Crystal & Symmetry & Case & Functional & Remark & Result & experiment \\
\hline
(110)-oriented Zn4ScLa3 surface & No. 123 & 12.3 Å film & r2SCAN & - & WF 3.15 eV & - \\
GaInSeTe & No. 156 & 2D form, 1 layer & r2SCAN+D3(BJ) & doubtful & electron affinity χ 4.63 eV & - \\
cadmium cyanamide & No. 12 & - & PET-OMat-S (machine-learned potential) & - & cell volume per atom 13.7 Å3/atom & CdCN2 (R-3m): volume 13.10 Å³/atom (diffraction) \\
(110)-oriented NiIr2 surface & No. 71 & 13.0 Å film & rev-vdW-DF2 & - & WF 5.67 eV & - \\
Al5Ni2Co2Ru & No. 99 & - & HSE12s & - & magnetic moment per atom 0.27 μB/atom & - \\
CuRb4Si2O7 & No. 2 & O(i)^×, 28-atom cell & optPBE-vdW & - & net spin magnetisation per cell 2.006 Bohr magnetons; highest spin magnetic moment among all atomic sites 0.528 Bohr magnetons & - \\
In3Rh2Ti3 & No. 189 & V(In)^×, 24-atom cell, from the pure elements & r2SCAN+SOC & doubtful: it includes the strain energy of another functional's geometry & defect formation enthalpy ΔHf 2.10 eV & - \\
PtCaH4 & - & slab cut parallel to the (001) plane, about 10 Å thick (on the ordered crystal's own axes), with F for the outermost H & HSE06 & - & theoretical lowest direct bandgap 2.575 eV & - \\
TeS & No. 19 & S(Te)^× (site 1 of 2), 32-atom cell & HSE06+D3(BJ) & - & theoretical largest spacing between adjacent energy levels near the Fermi level 1.517 eV; theoretical HOMO-LUMO energy gap ΔEHL 1.517 eV & - \\
AlGaSe3 & - & 2D form & WC & - & ionisation energy 6.11 eV & - \\
Sn2Ag2Mg2Sr & No. 166 & - & PBEsol & - & length of lattice vector a 4.684 Å; c 26.05 Å & - \\
Sn5InO3F3Br3 & No. 1 & far pair & HSE06 & doubtful: it includes the strain energy of another functional's geometry & E_int of the pair (< 0 for attraction) -0.761 eV & - \\
(0001)-oriented CoFe6 surface & No. 166 & 17.0 Å film & HISS & doubtful: the cells may be in different spin or electronic states, so their differences needn't come from the stated change & magnetic moment per atom 2.68 μB/atom & - \\
Fe4PdNi7 & P-1 & (001) surface, 18.4 Å film & PBEsol & - & magnetic moment per atom 1.32 μB/atom & - \\
AuLiP2 & No. 12 & - & PBEsol & - & K0 46 GPa & - \\
(100)-oriented NiCaSi3 surface & No. 107 & 4.0 Å film & r2SCAN & - & WF 4.17 eV & - \\
(11-20)-oriented NiSrSi2 surface & No. 160 & 5.8 Å film & PBEsol & - & density of states within about 0.2 eV of the Fermi energy 0.588 states/eV per atom & - \\
SnSi3 & No. 6 & Sb(Sn) (site 3 of 3), 1 in 6 & PBEsol & - & energy of substitution 0.25 eV & - \\
Zr3RuZn2 & P-3m1 & neutral Zn-on-Ru antisite, 36-atom cell, from the pure elements & HSE06 & doubtful: it includes the strain energy of another functional's geometry & defect formation enthalpy ΔHf 0.79 eV & - \\
Zr4Pt4SiGe3 & Pm & - & MGGAC & doubtful: the average over energy may be far from the value at the Fermi level itself, and can even change the other way & density of states within about 0.4 eV of the Fermi energy 0.236 states/eV per atom & - \\
In2AlGa3Sb3As3 & No. 1 & - & PBEsol & - & optical reflectance for 589 nm light 42.74 %; n(589 nm) 4.156; Im(ñ) at 589 nm 1.565; n(193 nm) 0.823; Im(ñ) at 193 nm 2.286 & - \\
Au4In & I4/m & (100) surface, 13.2 Å film & r2SCAN+D3(BJ) & doubtful: the cells may differ in a second way, such as a distortion that only some of them made, so their differences needn't come from the stated change & WF 4.54 eV & - \\
CrRh2 & Cmcm & (010) surface, 13.7 Å film & LDA & - & density of states within about 0.2 eV of the Fermi energy 1.296 states/eV per atom & - \\
(100)-oriented Cs2TeCl4Br2 surface & No. 139 & 11.3 Å film & HISS & doubtful: it includes the strain energy of another functional's geometry & γ_surf 0.07 J m⁻² & - \\